Computed values

Compound & Space group & Functional & Calculated band gap [eV] & experimental value \\
\hline
C₁₉H₁₄O₂ & P1̄ & hybrid DFT (HSE06) & 4.3 & - \\
C₆H₁₂N₅NaO₅ & P1̄ & hybrid DFT (HSE06) & 3.8 & - \\
C₁₆H₁₃IN₂S & P1̄ & r2SCAN+rVV10 & 2.8 & - \\
BrCoF & C2/m & r2SCAN+U+rVV10 & 2.7 & - \\
cesium plutonium oxide Cs₃Pu₂O₇ & I4/mmm & DFT (r2SCAN) & 0.0 & - \\
strontium silver fluoride SrAgF₄ & I4/mcm & hybrid DFT (HSE06) & 3.2 & - \\
Mg6ZnMnO8 & P4/mmm & r2SCAN+U & 2.5 & - \\
Sr-Au-Bi compound Sr₂Au₇Bi & P4̄m2 & hybrid DFT (HSE06) & 0.0 & - \\
KAlVBr6 & P-31c & hybrid DFT (HSE06) & 3.6 & - \\
Bi₂ClO₄Pu & P4/mmm & hybrid DFT (HSE06) & 0.0 & - \\
C₁₇H₁₅ClO₂S & P1̄ & r2SCAN+rVV10 & 3.4 & - \\
Ba3ThSe7 & Imm2 & hybrid DFT (HSE06) & 1.8 & - \\
strontium lead selenide SrPb₂Se₃ & Immm & hybrid DFT (HSE06) & 1.8 & - \\
Na-Ca-Hg-Bi compound NaCaHgBi & F4̄3m & hybrid DFT (HSE06) & 0.3 & - \\
defect chalcopyrite CdAl2Se4 & I-4 & hybrid DFT (HSE06) & 3.1 & band gap 3.08 eV (13 K, optical energy gap) \\
C₁₂H₁₈Co₃N₄O₁₈ & P1̄ & hybrid DFT (HSE06) & 3.0 & - \\